## WS$_{2}$ (tungsten disulfide), 2D sheet
LDA results
work function: 5.58 eV

## ordered Sn$_{0.5}$Si$_{4.5}$C (Cm)
PET-OMat-S (machine-learned potential) results
lowest zone-centre optic mode frequency (negative when imaginary): 67.82 1/cm

## Hf3Cu4Ge2 (P-62m)
LDA results
cell volume per atom: 14.7 Å^3/atom

## ordered Zn$_{0.25}$Cd$_{0.75}$O (P$\bar{4}$3m), +0.75% uniaxial deformation along [001]
MACE-MPA-0 (machine-learned potential) results
cell volume per atom: 15.7 Å^3/atom

## IrO$_{2}$ (iridium oxide) (P4$_{2}$/mnm), biaxial ε$_{∥}$ = +1.5%, (001) plane
PBE results
cell volume per atom: 11.1 Å^3/atom
experiment: unstrained IrO2 (P42/mnm): volume = 10.68 Å³/atom (diffraction)

## ordered Ba$_{0.5}$Sr$_{0.5}$TiO$_{3}$ (P4/mmm), -1.5% (110) biaxial strain, out-of-plane dimension fixed
PBEsol results
hole effective mass (harmonic mean over directions): 1.102 m_0
elastic strain energy: 8.523 meV per atom
average of the two in-plane principal stresses (tension taken as positive): -7.209 GPa

## SnSSe, sheet, -1.6% biaxial strain in its plane
PBE results
remark: doubtful
electron affinity (EA): 5.59 eV

## potassium lanthanum zirconium oxide (KLaZr$_{2}$O$_{6}$) (Imm2)
PBE results
structural energy difference relative to the Pmma form: 29.98 meV per atom

## hafnium tungsten oxide (HfWO$_{4}$) (C2/m)
PBEsol results
remark: doubtful: it includes the strain energy of another functional's geometry
formation energy: -2.63 eV atom⁻¹

## Fe$_{4}$Co$_{3}$Pt intermetallic (P4/mmm)
PBE results
near-Fermi-level density of states (DOS, window half-width ≈ 0.2 eV): 0.716 states/eV per atom
electron spin polarization in an energy window around E$_{F}$: -57.19 %
largest atomic spin magnetic moment: 2.814 μB

## lead aluminum tin oxide (PbAl$_{2}$SnO$_{6}$) (Imm2)
PBE results
calculated lowest direct bandgap: 1.626 eV

## zinc-blende gallium nitride (F$\bar{4}$3m)
PBEsol results
lattice parameter a: 4.496 angstrom
calculated density: 6.118 g/cc
average nearest-neighbor distance ⟨d$_{NN}$⟩: 1.947 angstrom
min. Ga–1NN distance: 1.947 angstrom
d$_{max}$ from Ga to its first coordination shell: 1.947 angstrom
experiment: a = 4.52 Å (3C, 298 K), density = 6.08 g/cm³ (zincblende)

## AlB2-type lutetium diboride, biaxial ε$_{∥}$ = -1.5%, (0001) plane
PBEsol results
near-Fermi-level density of states (DOS, window half-width ≈ 0.2 eV): 0.298 states/eV per atom
average v$_{F}$: 6.879 10⁵ m/s
elastic strain energy: 7.517 meV per atom
average of the two in-plane principal stresses (tension taken as positive): -7.189 GPa

## YAlO$_{3}$ (yttrium orthoaluminate) (R$\bar{3}$c), +0.5% uniaxial deformation along [0001]
PBEsol results
elastic strain energy: 0.221 meV per atom
uniaxial stress (tension positive): 1.670 GPa

## HfTiGe2 (Pmma), -1.5% biaxial strain in the (001) plane
PBE results
cell volume per atom: 17.4 Å^3/atom

## InTe (indium monotelluride) (P6$_{3}$/mmc)
PBE+D3(BJ) results
remark: without LO-TO splitting
maximum zone-center phonon frequency (no LO-TO splitting): 202 1/cm

## elpasolite Cs2LiLaCl6 (Fm-3m)
HSE06@PBE results
remark: doubtful: the result may have an error that comes from the set-up or the analysis
calculated lowest direct bandgap: 8.268 eV

## Sn3Si (P3m1), -1% biaxial strain in the (0001) plane
PBE+D3 results
elastic strain energy: 2.112 meV per atom
average of the two in-plane principal stresses (tension taken as positive): -1.076 GPa

## ZnSnO3 (C2/m)
SevenNet-0 (machine-learned potential) results
Hill-averaged shear modulus G$_{H}$: 41.96 GPa
Young's modulus (Voigt–Reuss–Hill average): 112.2 GPa

## Ti2CSi (Pmmn), at 3 GPa
PBE results
near-Fermi-level density of states (DOS, window half-width ≈ 0.2 eV): 0.391 states/eV per atom

## MgZn3SSe3 (Pm), +1% biaxial strain in the (001) plane
LDA results
calculated lowest direct bandgap: 1.548 eV

## titanium tungsten niobium sulfide (TiW$_{2}$NbS$_{8}$) (P3m1), biaxial ε$_{∥}$ = +1%, (0001) plane
PBE+D3(BJ) results
perpendicular strain ε$_{⊥}$ along the (0001) normal: -0.327 %

## MoNbCN (Pm), at the lattice parameters of TaNbCN
r2SCAN results
near-Fermi-level density of states (DOS, window half-width ≈ 0.2 eV): 0.455 states/eV per atom

## Li2TaNbO6 (C2), +2% uniaxial strain along [010], other dimensions held
PBE0@PBE results
calculated lowest direct bandgap: 6.522 eV